DFT results

According to DFT-PBE, the (110) Li2AgSn surface (No. 225) (4.6 Å slab) has a mean distance to the nearest neighbour of 2.811 Å, a distance between the film's outermost nuclei of 2.986 Å and a shortest distance between two atoms of 2.793 Å.
At the PBE+D3(BJ) level, a 2D sheet of Sn2GeS2Se4 (No. 8) (1 ML) shows a formation energy of -0.24 eV per atom.
According to DFT (r2SCAN), RuNi2Al3 (No. 10) has a volume of 12.3 Å³ per atom.
According to DFT-PBE, a neutral Si vacancy (site 2 of 5) in SnGeSi14 (P-42m) (32-atom cell) has a theoretical gap between filled and empty levels of 0.000 eV.
At the DFT-PBEsol level, the (11-20) ordered Cd0.5Zn0.5Te surface (No. 156) (8.8 Å slab) shows an electron affinity of 3.58 eV.
At the DFT-PBE level, the (10-10) PdAuSn2 surface (No. 164) (7.3 Å slab) shows a surface energy of 0.69 J/m².
According to DFT (r2SCAN), the (100) surface of C49 TiSi2 (Cmcm) (8.9 Å film) (remark: doubtful: it includes the strain energy of another functional's geometry) has a surface energy of 2.13 J/m².
According to PBE+D3(BJ), a 2D sheet of BiSbTe3 (No. 160) (1 ML) has a theoretical band gap of 0.82 eV.
According to MACE-MPA-0 (machine-learned potential), Nb2RuWO8 (No. 2) has a shear modulus (Hill average) of 75.60 GPa, a Young's modulus (Hill average) of 204.6 GPa, a highest zone-centre vibration of the computed cell of 597.3 cm⁻¹, a Poisson's ratio (Hill average) of 0.353, a longitudinal speed of sound in a polycrystal of 6.635 km/s and a transverse speed of sound in a polycrystal of 3.164 km/s.
At the DFT (LDA) level, AgAu (P63/mmc) shows a density of 15.54 g/cm³, a mean distance to the nearest neighbour of 2.841 Å, a lattice constant a of 2.841 Å, a lattice constant c of 9.321 Å, a mean distance from Au to its 12 nearest neighbours of 2.845 Å and a mean distance from Ag to its 12 nearest neighbours of 2.845 Å.
According to DFT-PBEsol, PtNi3Si4 (Pm) has a lattice constant a of 5.230 Å, a lattice constant b of 3.409 Å, a lattice constant c of 11.33 Å, a density of 7.949 g/cm³, a mean distance to the nearest neighbour of 2.305 Å and a β of the conventional cell of 90.11 °.
At the rev-vdW-DF2 level, a sheet of MoSn2S6 (C2/m) (1 layer) shows a net magnetic moment of 0.10 μB per atom.
At the DFT-PBE level, the (010) ordered GeS0.5Te0.5 surface (No. 8) (8.1 Å slab) shows a surface energy of 0.19 J/m².
At the PET-MAD-S 1.6 (machine-learned potential) level, RuCuAl4 (I422) (remark: doubtful: the cell is unstable against strain in DFT) shows a shear modulus (Hill average) of 76.12 GPa, a Young's modulus (Hill average) of 184.2 GPa, an elastic constant C11 of 174.5 GPa, an elastic constant C12 of 87.68 GPa, an elastic constant C13 of 43.93 GPa and an elastic constant C33 of 253.1 GPa.
As measured, SiO2 (amorphous) has an ionisation energy of 9.4 eV. According to DFT (r2SCAN), the (0001) surface of alpha-quartz SiO2 (P3221) (7.3 Å film) has an ionization potential of 8.77 eV.
According to revTPSS, the (110) face of MgCO3 (magnesium carbonate) (No. 62) (9.4 Å slab) (remark: doubtful: it includes the strain energy of another functional's geometry) has a surface energy of 0.65 J/m².
In the lab, CoTiO3 (R-3) shows an ordered moment of 3.08 μB (for Co, at 1.5 K, by neutron diffraction, on a powder). According to DFT-PBEsol, CoTiO3 (cobalt titanate) (No. 148) has a density of states within about 0.4 eV of the Fermi level of 0.500 states/eV per atom, a spin polarisation near the Fermi level of -96.52 % and a largest spin moment on one atom of 2.419 μB.
At the DFT (r2SCAN) level, ordered Ba0.5Sr0.5 (No. 221) shows a volume of 60.8 Å³ per atom.
At the DFT (LDA) level, a neutral antimony vacancy defect in NaSbO2 (sodium antimonite) (No. 15) (supercell size: 32 atoms) shows a net spin moment of the cell of 0.999 μB and a largest spin moment on one atom of 0.145 μB.
According to SevenNet-l3i5 (machine-learned potential), Mg2PCl (No. 156) has a formation energy of -1.08 eV per atom.
According to MACE-MPA-0 (machine-learned potential), ZnSiN2 (zinc silicon nitride) (No. 166) has a lowest optical phonon at the zone centre (negative if imaginary) of -94.12 cm⁻¹.
According to hybrid DFT (HSE06), a sheet of MgSn2Ge3O6 has a theoretical band gap of 3.56 eV.
According to DFT (LDA), a 2D sheet of AgGaBr4 (No. 12) (1 ML) has an electron affinity of 4.97 eV.
At the PW91 level, a fluorine-for-oxygen substitution (next to 1 Hf and 2 Zr) in ordered Hf0.5Zr0.5O2 (No. 119) (F doping level: 25%) (remark: doubtful: the moment doesn't fit the electron count, so bands are partly filled on this k-mesh) shows a net spin moment of the cell of 0.845 μB and a largest spin moment on one atom of 0.587 μB.
According to DFT-PBEsol, a neutral boron vacancy defect in wurtzite boron nitride (48-atom supercell, N-rich conditions) (remark: doubtful: it includes the strain energy of another functional's geometry) has a formation energy of 5.41 eV.
At the DFT-PBEsol level, the (110) ordered Mg0.5Cd0.5Te surface (No. 122) (11.4 Å slab) shows a theoretical band gap of 1.87 eV.
According to RPBE, FePt2Ni (No. 47) has a net magnetic moment of 1.07 μB per atom.
As measured, PtSi (Pnma) has a work function of 4.97 eV. At the AM05 level, the (010) surface of orthorhombic PtSi (Pnma) (5.5 Å film) shows a work function of 4.78 eV.
According to PBE+D3(BJ), a 2D sheet of NbMoWS6 (No. 1) (1 ML) has a density of states within about 0.2 eV of the Fermi level of 0.424 states/eV per atom.
According to HSE06@PBE, the (11-20) face of MgSiN2 (magnesium silicon nitride) (No. 160) (9.3 Å slab) has an electron affinity of 2.84 eV.
Experimentally, AuCl (I41/amd) has a formation enthalpy of -8.6 kcal/mol (298 K). At the DFT-PBE level, AuCl (gold(I) chloride) (No. 141) shows a formation energy of -0.25 eV per atom.
At the PBE0@PBE level, a 2D sheet of Ge5SiP6 (No. 8) (2 layers thick) shows a theoretical band gap of 1.93 eV.